First-principles data

formula	space group	expt.	theory	result
ScBaBS₄	P2₁/m, No. 11	-	hybrid DFT (HSE06)	optical permittivity ε_opt 5.59; refr. index 2.37; birefringence magnitude 0.132; reflectance R (hν < E_g) 0.165; α_el 21.3 Å³ per formula unit
MgV₂O₁₀P₂	C2/m, No. 12	-	hybrid DFT (HSE06)	optical permittivity ε_opt 3.07; refr. index 1.75; birefringence magnitude 0.090; reflectance R (hν < E_g) 0.075; α_el 17.1 Å³ per formula unit
potassium tetrachloroplatinate	P4/mmm, No. 123	refractive index 1.553 (at 589 nm, along c)	r2SCAN and r2SCAN+rVV10	optical permittivity ε_opt 2.74; ionic part of the relative permittivity 1.91; refr. index 1.66; birefringence magnitude 0.116; reflectance R (hν < E_g) 0.061; α_el 17.2 Å³ per formula unit
VMgO₂	Fd-3m, No. 227	-	r2SCAN+U and HSE06	optical permittivity ε_opt 4.05; ionic part of the relative permittivity 5.19; refr. index 2.01; birefringence magnitude 0.000; reflectance R (hν < E_g) 0.113; α_el 4.66 Å³ per formula unit
AgNbO3	Pm-3m	-	hybrid DFT (HSE06)	optical permittivity ε_opt 5.96; refr. index 2.44; birefringence magnitude 0.000; reflectance R (hν < E_g) 0.175; α_el 9.24 Å³ per formula unit
Ba3MgSb2O9	P63/mmc	-	DFT (r2SCAN)	optical permittivity ε_opt 3.69; ionic part of the relative permittivity 13.5; refr. index 1.92; birefringence magnitude 0.030; reflectance R (hν < E_g) 0.099; α_el 24.3 Å³ per formula unit
Li₁₄P₂O₃N₆	P-3, No. 147	-	hybrid DFT (HSE06)	optical permittivity ε_opt 3.38; refr. index 1.84; birefringence magnitude 0.086; reflectance R (hν < E_g) 0.087; α_el 23.1 Å³ per formula unit
AgBiTeSe	P63mc	-	r2SCAN and r2SCAN+rVV10	optical permittivity ε_opt 16.9; ionic part of the relative permittivity 36.8; refr. index 4.11; birefringence magnitude 1.139; reflectance R (hν < E_g) 0.370; α_el 24.0 Å³ per formula unit
Pt₃ZnO₆	Cmmm, No. 65	-	DFT (r2SCAN)	optical permittivity ε_opt 10.9; ionic part of the relative permittivity 4.72; refr. index 3.30; birefringence magnitude 0.714; reflectance R (hν < E_g) 0.286; α_el 20.5 Å³ per formula unit
CoSF	P2/m	-	hybrid DFT (HSE06)	optical permittivity ε_opt 5.64; refr. index 2.37; birefringence magnitude 0.567; reflectance R (hν < E_g) 0.166; α_el 5.84 Å³ per formula unit
BaCaGa4O8	P-31m	-	hybrid DFT (HSE06)	optical permittivity ε_opt 3.20; refr. index 1.79; birefringence magnitude 0.060; reflectance R (hν < E_g) 0.080; α_el 19.4 Å³ per formula unit
In₂SeS	P3m1, No. 156	-	hybrid DFT (HSE06)	optical permittivity ε_opt 6.17; refr. index 2.48; birefringence magnitude 0.252; reflectance R (hν < E_g) 0.181; α_el 19.4 Å³ per formula unit
CuLaSrSe₃	Cmcm, No. 63	-	r2SCAN and r2SCAN+rVV10	optical permittivity ε_opt 6.63; ionic part of the relative permittivity 7.45; refr. index 2.58; birefringence magnitude 0.176; reflectance R (hν < E_g) 0.194; α_el 24.4 Å³ per formula unit
WSc₂Ba₃O₉	P-3m1, No. 164	-	DFT (r2SCAN)	optical permittivity ε_opt 4.56; ionic part of the relative permittivity 28.3; refr. index 2.14; birefringence magnitude 0.014; reflectance R (hν < E_g) 0.131; α_el 27.2 Å³ per formula unit
zinc tantalate	P321, No. 150	-	hybrid DFT (HSE06)	optical permittivity ε_opt 4.78; refr. index 2.19; birefringence magnitude 0.105; reflectance R (hν < E_g) 0.139; α_el 13.3 Å³ per formula unit
SnB₄S₇	Pmn2₁, No. 31	-	DFT (r2SCAN)	optical permittivity ε_opt 7.07; ionic part of the relative permittivity 5.66; refr. index 2.66; birefringence magnitude 0.177; reflectance R (hν < E_g) 0.206; α_el 31.3 Å³ per formula unit
bismuth oxyiodate	Pca2₁, No. 29	-	r2SCAN and r2SCAN+rVV10	optical permittivity ε_opt 5.34; ionic part of the relative permittivity 23.0; refr. index 2.31; birefringence magnitude 0.124; reflectance R (hν < E_g) 0.157; α_el 12.5 Å³ per formula unit
GaAgSeS	Cc, No. 9	-	hybrid DFT (HSE06)	optical permittivity ε_opt 6.35; refr. index 2.52; birefringence magnitude 0.074; reflectance R (hν < E_g) 0.186; α_el 14.1 Å³ per formula unit
ScCu₂LaO₂Se₂	P4mm, No. 99	-	DFT (r2SCAN)	optical permittivity ε_opt 8.15; ionic part of the relative permittivity 30.0; refr. index 2.85; birefringence magnitude 0.216; reflectance R (hν < E_g) 0.231; α_el 22.2 Å³ per formula unit
double perovskite TiMnLa₂O₆	-	-	hybrid DFT (HSE06)	optical permittivity ε_opt 4.81; refr. index 2.19; birefringence magnitude 0.029; reflectance R (hν < E_g) 0.140; α_el 17.1 Å³ per formula unit
AuRb₃Ge₄	Pmmn, No. 59	-	hybrid DFT (HSE06)	optical permittivity ε_opt 7.70; refr. index 2.77; birefringence magnitude 1.216; reflectance R (hν < E_g) 0.221; α_el 43.9 Å³ per formula unit
perovskite terbium scandate	-	electronic permittivity 4.2 (single crystal, oscillator fit of polarized infrared reflectivity); TbScO3 (Pnma): refractive index 2.11 (film, ellipsometry at 400 nm)	hybrid DFT (HSE06)	optical permittivity ε_opt 4.12; refr. index 2.03; birefringence magnitude 0.050; reflectance R (hν < E_g) 0.116; α_el 7.49 Å³ per formula unit
GaScO₃	R-3, No. 148	-	hybrid DFT (HSE06)	optical permittivity ε_opt 3.99; refr. index 2.00; birefringence magnitude 0.053; reflectance R (hν < E_g) 0.111; α_el 6.34 Å³ per formula unit
orthoferrite SmFeO₃	-	-	r2SCAN+U and HSE06	optical permittivity ε_opt 5.07; ionic part of the relative permittivity 18.8; refr. index 2.25; birefringence magnitude 0.036; reflectance R (hν < E_g) 0.148; α_el 8.03 Å³ per formula unit
Hf₄CaSr₃O₁₂	Pm, No. 6	-	hybrid DFT (HSE06)	optical permittivity ε_opt 3.87; refr. index 1.97; birefringence magnitude 0.010; reflectance R (hν < E_g) 0.106; α_el 31.3 Å³ per formula unit
Sn₃Sr₁₄As₁₂	R3, No. 146	-	hybrid DFT (HSE06)	optical permittivity ε_opt 9.19; refr. index 3.03; birefringence magnitude 0.032; reflectance R (hν < E_g) 0.254; α_el 149 Å³ per formula unit
Ba2Y3Si2O8F5	Pba2	-	DFT (r2SCAN)	optical permittivity ε_opt 2.89; ionic part of the relative permittivity 7.85; refr. index 1.70; birefringence magnitude 0.038; reflectance R (hν < E_g) 0.067; α_el 26.3 Å³ per formula unit
Li2MnSnS4	Pna21	-	hybrid DFT (HSE06)	optical permittivity ε_opt 4.40; refr. index 2.10; birefringence magnitude 0.052; reflectance R (hν < E_g) 0.126; α_el 22.4 Å³ per formula unit
Zr₂AgNaF₁₁	P-1, No. 2	-	hybrid DFT (HSE06)	optical permittivity ε_opt 2.26; refr. index 1.50; birefringence magnitude 0.074; reflectance R (hν < E_g) 0.041; α_el 15.9 Å³ per formula unit
Ba₈Sb₄H₂O	I4/mmm, No. 139	-	hybrid DFT (HSE06)	optical permittivity ε_opt 7.72; refr. index 2.78; birefringence magnitude 0.070; reflectance R (hν < E_g) 0.222; α_el 83.7 Å³ per formula unit
CoSr₂SbO₆	C2/m, No. 12	-	hybrid DFT (HSE06)	optical permittivity ε_opt 4.58; refr. index 2.14; birefringence magnitude 0.186; reflectance R (hν < E_g) 0.132; α_el 16.1 Å³ per formula unit
AlInP₂	I-42d, No. 122	AlInP2 (alloy, F-43m): refractive index 2.9251 (film, at 1735.21 nm, spectroscopic ellipsometry at 1.735 µm)	hybrid DFT (HSE06)	optical permittivity ε_opt 8.11; refr. index 2.85; birefringence magnitude 0.032; reflectance R (hν < E_g) 0.231; α_el 15.4 Å³ per formula unit